Calculated properties

TiO2 (anatase) by HSE => calculated Eg^dir 3.911 eV; vs lab value: smallest direct gap 3.5 eV (anatase)
GeSi2C2Sn in P3m1, neutral Sn_i, 24-atom supercell, elemental reference states by GGA-PBE (remark: doubtful: it includes the strain energy of another functional's geometry) => formation enthalpy 4.4 eV
ordered Hf0.5Zr0.5O2 in P-4m2, neutral Zr_i, -1% biaxial (001) strain, 24-atom supercell, elemental reference states by GGA-PBEsol (remark: doubtful) => formation enthalpy 3.5 eV
Mg2HgZnO4 in Amm2, neutral V_Mg, 32-atom supercell, elemental reference states by GGA-PBE => formation enthalpy 7.4 eV
B3 BeS, neutral V_S, supercell size: 54 atoms by HSE => calculated widest band gap in the vicinity of the Fermi level 2.738 eV, calculated E_LUMO − E_HOMO 2.738 eV; vs lab value: undoped BeS (F-43m): band gap 5.5 eV
BiSbTe3 in R-3m, 2D sheet, number of layers: 3 by revPBE+D3(BJ) (remark: doubtful) => electron affinity χ 4.2 eV
TiAl in P-6m2, neutral Al vacancy, 36-atom cell by r²SCAN => electronic density of states near the Fermi level (within about 0.4 eV) 1.026 states/eV per atom
PtPdGeSi in Pm by PET-OMat-S (machine-learned potential) => formation energy from the elements -0.5 eV atom⁻¹
Bi2Te3 in R-3m, 2D sheet, 1L by r2SCAN+rVV10 => me* 0.11 m_e
HfSe2 in P-3m1, P substituting for Se, under -0.75% of biaxial strain in the (0001) plane, 1 in 18 by PBE+D3(BJ) => substitution energy E_sub 1.8 eV
ordered Sn0.25Ge0.125Si0.625 in P-42m, neutral V_Si (next to 1 Ge, 1 Si and 2 Sn), supercell size: 32 atoms by r²SCAN => mean outward relaxation of the nearest neighbours around the defect -0.168 angstrom, maximum displacement of a host atom from its unrelaxed position 0.440 angstrom
c-BAs by RPBE => mean atomic volume 14 Å³ per atom; vs lab value: volume 13.63 Å³/atom (diffraction)